First-principles data

Compound, Space group, System, Functional, Remark, Calculated band gap E_g [eV], experimental value
Zr6FeNi, #139, -, PBEsol, -, 0.0, -
TaPb2, #70, +1% uniaxial strain parallel to [010], OFR2, -, 0.0, -
CaSbO3, #148, fixed CaBiO3 cell, r2SCAN, -, 1.7, -
Ba3Mo2O9, #166, -, HSE06, -, 3.5, -
MgZrPdHg, #216, -, M06-SX, -, 0.0, -
BeHgZn3Se5, C2, C2 order with 50% unlike pairs, HSE12, -, 2.3, -
ReSTe, #8, -, r2SCAN, -, 0.0, -
MoAs, #194, -, HSE06, -, 0.0, -
C10H12N2, #14, under an applied pressure of 1.5 GPa, HSE06+D3(BJ), -, 4.9, -
MgHgZn2Te4, #39, -, PBE0, -, 2.3, -
YAg2Ga2, #139, -, HSE06, -, 0.0, -
RbTlCu2H4, #216, fixed RbKCu2H4 cell, PBEsol, -, 1.4, -
Mg2Zn5STe6, #8, fixed Mg2Cd5STe6 cell, r2SCAN, -, 1.3, -
Ba2LaRuO6, #148, -, PBEsol, doubtful: the gap is so narrow that the bands may be crossed or inverted, 0.1, -
Ag3PS4, Pmn21, -3.6% uniaxial strain along [010], HSE06, -, 2.2, "unstrained Ag3PS4 (Pmn21): band gap = 2.43 eV (powder, diffuse reflectance)"
Al8P7As, #42, fixed Ga8P7As cell, HSE06, -, 2.2, -
Pd2In3, #164, +2.4% isotropic strain within the (0001) plane, rSCAN, -, 0.0, -
Ta5Sb, #65, under an applied pressure of 0.5 GPa, SCAN+rVV10, -, 0.0, -
IrTe6Br3, #167, +1.5% uniaxial strain parallel to [0001], r2SCAN+rVV10, -, 1.2, -
CaPdMg6, #123, -, HSE06, -, 0.0, -
CS2, #64, -, MS1, -, 3.6, -
PbMgS2, #156, fixed PbCdS2 cell, HSE06@PBE, -, 1.9, -
Y3Pd4As4, #71, -, vdW-DF3-opt2, -, 0.0, -
Pt5Ni4Co, #123, -, BEEF-vdW, -, 0.0, -
Y2TaNbO8, #2, -, B3PW91, -, 5.4, -
Ca2LaNaSe4, #65, fixed Ca2LaAgSe4 cell, PBEsol+D3, -, 1.9, -
Mg2Zn5S7, #160, -, r2SCAN, -, 2.9, -
Nb6FeBi2, #189, -3% isotropic strain within the (11-20) plane, HSE06, -, 0.0, -
C6H2B2Cl2S4, #2, under an applied pressure of 2 GPa, B3LYP, -, 4.1, -
BaLaZnNbO6, #1, -, HSE06, -, 4.9, -
LaLuCu2O6, #155, -, HSE06, -, 0.0, -
MgCdCo2Ni2In2, #115, under an applied pressure of 2 GPa, HSE06, -, 0.0, -